[GW (G₀W₀@PBE)] tetragonal scandium niobium oxide (ScNbO4) [P-4m2, tetragonal]: computed band gap = 3.03 eV [experiment: ScNbO4 (monoclinic wolframite-type, P2/c): band gap = 4.8 eV (powder, UV-vis diffuse reflectance)]
[DFT (PBEsol)] cubic intermetallic NaPb [Pm-3m, cubic]: density of states within about 0.2 eV of the Fermi level = 0.422 states/eV per atom, mean Fermi velocity = 11.86 10⁵ m/s, shear modulus (Hill average) = 9.35 GPa, Young's modulus (Hill average) = 25.14 GPa, elastic constant C11 = 29.54 GPa, elastic constant C12 = 25.53 GPa
[DFT (r2SCAN)] Sc2Ga2AlN5 [C2/m], on the lattice of Sc2In2AlN5: electron effective mass = 0.56 m_e
[hybrid DFT (HSE06)] gallium selenide (GaSe), two-dimensional (2D) nanosheet: computed band gap = 2.76 eV
[Tersoff (force field)] SiGe [Imm2], +2% biaxial strain in the (001) plane: volume = 21.9 Å³/atom
[PBE0@PBE] monoclinic GeCO4 [Cc, monoclinic], in the SiCO4 lattice: computed smallest direct gap = 7.537 eV
[Stillinger-Weber (force field)] tetragonal cadmium mercury telluride (CdHgTe2) [P-4m2, tetragonal], pressurized to 4 GPa: volume = 31.1 Å³/atom
[r2SCAN+SOC] trigonal chromium molybdenum nitride (CrMoN2) [P-3m1, trigonal], +1.5% (0001) biaxial strain (remark: doubtful): density of states within about 0.2 eV of the Fermi level = 0.680 states/eV per atom, mean Fermi velocity = 4.281 10⁵ m/s